First-principles data

Experiment gives Bi12GeO20 (I23) a bulk modulus of 63.3 GPa. With PBE0, we obtain for Bi12GeO20 (space group I23) a bulk modulus of 58 GPa. Experimentally, CaWO4 (I41/a) has a bulk modulus of 76.5 GPa (scheelite, single crystal, 298 K, adiabatic). Calculations on scheelite-type CaWO4 with revPBE+D3 yield a bulk modulus of 75 GPa. As measured, GdB6 (Pm-3m) has a bulk modulus of 190 GPa (single crystal, 298 K, X-ray compression). Calculations on GdB6 (space group Pm-3m) with optB88-vdW yield a bulk modulus of 169 GPa. With r2SCAN0, we obtain for β-K2SO4-type Tl2SeO4 (remark: it relaxed far from the starting structure) a bulk modulus of 21 GPa. As measured, B4C (R-3m) has a bulk modulus of 234.9 GPa (ceramic, 298 K, ultrasonic). With vdW-DF3-opt2, we obtain for B4C (space group Cm) a bulk modulus of 241 GPa. Experimentally, FeOCl (Pmmn) has a bulk modulus of 45 GPa (FeOCl type, 6 K, XRD equation of state). With rev-vdW-DF2, Reuss's bound, as under hydrostatic pressure, we obtain for FeOCl (space group Pmmn) a bulk modulus of 28 GPa. Experimentally, CdCO3 (R-3c) has a bulk modulus of 97 GPa (calcite structure, powder, 300 K, high-pressure energy-dispersive XRD). With r2SCAN, we obtain for calcite-type CdCO3 a bulk modulus of 107 GPa. Measurements on Y (P63/mmc) find a bulk modulus of 41 GPa (293 K, adiabatic). Calculations on hcp Y with LDA yield a bulk modulus of 44 GPa. In the lab, LiLuF4 (I41/a) shows a bulk modulus of 85 GPa (scheelite, 298 K, Birch-Murnaghan fit, synchrotron powder XRD). With revPBE+D3, we obtain for LiLuF4 (space group I41/a) a bulk modulus of 82 GPa. With PBEsol, we obtain for orthorhombic BeSiN2 (space group Pna21) a bulk modulus of 228 GPa. As measured, NiS2 (Pa-3) has a bulk modulus of 109 GPa (vaesite, linear P-V fit to 4 GPa, static compression). With r2SCAN+rVV10, we obtain for pyrite-type NiS2 (space group Pa-3) a bulk modulus of 98 GPa. Calculations on Mo2BC (space group Cmcm) with MS2 yield a bulk modulus of 338 GPa. When BeO (P63mc) is measured, the bulk modulus is 240 GPa. Calculations on alpha-BeO with r2SCANh yield a bulk modulus of 230 GPa. Measurements on YB6 (Pm-3m) find a bulk modulus of 165.9 GPa (cubic CaB6-type, 300 K, synchrotron X-ray diffraction in diamond anvil cell). With r2SCAN, we obtain for YB6 (space group Pm-3m) a bulk modulus of 180 GPa. Calculations on CaZn2 (space group Imma) with PBEsol yield a bulk modulus of 52 GPa. Experiment gives AlN (P63mc) a bulk modulus of 201 GPa (ceramic, hot pressed, 1% porosity). Calculations on wurtzite AlN (space group P63mc) with HSE06+D3 yield a bulk modulus of 221 GPa.